Computed values

In<sub>3</sub>GaN<sub>4</sub> (P3m1) by PET-MAD-S 1.6 (machine-learned potential) -> cell volume per atom 14.5 Å3/atom
CoB (Pnma), -0.75% biaxial strain in the (001) plane by GGA-PBEsol -> a-axis lattice constant 5.040 Å, b-axis length 3.027 Å, lattice constant c 3.909 Å, mass density 7.769 g/cc, average nearest-neighbor distance 1.948 Å, minimum first-shell coordination distance d<sub>min</sub> of Co 2.058 Å; vs expt.: CoB (Pnma): a = 5.25, b = 3.042, c = 3.956 Å (powder X-ray diffraction, on the paper's own axes); unstrained CoB (orthorhombic, Pnma): density = 7.25 g/cm³
Mg<sub>3</sub>Zn<sub>2</sub>O<sub>5</sub> (R-3m) by rigid-ion Morse (force field) -> G<sub>Hill</sub> 105.4 GPa, Young's modulus (Voigt–Reuss–Hill average) 263.8 GPa, elastic modulus C<sub>11</sub> 320.4 GPa, elastic modulus C<sub>12</sub> 107.8 GPa, elastic modulus C<sub>13</sub> 101.8 GPa, elastic modulus C<sub>33</sub> 326.6 GPa
Ta<sub>3</sub>VO<sub>8</sub> (P2/m) by CHGNet 0.3.0 (machine-learned potential) -> compression modulus 141 GPa
MoAl (R-3m), with the lattice vectors of TiAl by GGA-PBE -> average nearest-neighbor distance 2.867 Å, ⟨d⟩ from the Mo site to its 12 NNs 2.875 Å
SnGe<sub>3</sub> (P3m1) by LDA -> a-axis lattice constant 4.098 Å, lattice constant c 13.71 Å, mass density 5.605 g/cc, average nearest-neighbor distance 2.502 Å, minimum first-shell coordination distance d<sub>min</sub> of Ge 2.440 Å, first-shell Ge bond distance (max.) 2.622 Å
LaTiAl<sub>2</sub>O<sub>6</sub> (I-42m) by MACE-MPA-0 (machine-learned potential) -> min. optical phonon freq. at Γ (imag. as negative) -238.5 cm⁻¹
WVSeTe3 (P3m1) by LDA -> magnetic moment 0.11 Bohr magnetons per atom
MgCdPI (P3m1), +1% equibiaxial strain in (0001) by LDA -> min. optical phonon freq. at Γ (imag. as negative) 31.45 cm⁻¹
InGaNSb (Pmm2) by rev-vdW-DF2 (remark: without LO-TO splitting) -> ω<sub>max</sub>(Γ) 494 cm⁻¹
beta-Hg2MoO4 (P21/c), +2.4% uniaxial strain along [001] by rev-vdW-DF2 -> directionally averaged hole effective mass (harmonic mean) 0.785 mₑ
B<sub>2</sub>NP (Pmm2) by GFN1-xTB (tight binding) (remark: doubtful) -> cell volume per atom 11.8 Å3/atom